First-principles data

Compound  Symmetry  System  Functional  Computed energy band gap [eV]  measured
orthorhombic Pt2LaKSb2  Pmm2, No. 25  -  LAK  0.00  -
monoclinic LuYLa2O6  Pm, No. 6  -  HSE06@PBE  5.34  -
orthorhombic CuK2As  Cmcm, No. 63  -  r²SCAN+D3(BJ)  1.39  -
cubic C  Ia-3, No. 206  -  rev-vdW-DF2  2.62  C (phase not stated): band gap 5.2 eV
hexagonal WS2  P6_3/mmc, No. 194  (0001) in-plane biaxial strain of +3%  HSE06@PBE  1.18  WS2 (layered van der Waals crystal, P63/mmc): band gap 1.4 eV (300 K, ionic liquid-gated ambipolar transistor transfer curves)
CsLuZr2O6  Amm2  at 1.5 GPa  GGA-PBEsol  3.61  -
SiC  P-6m2  -  PBEsol0  2.17  SiC (phase not stated): band gap 3.26 eV
orthorhombic ZrHf2GeO8  Cmmm, No. 65  -  r²SCAN+rVV10  3.01  -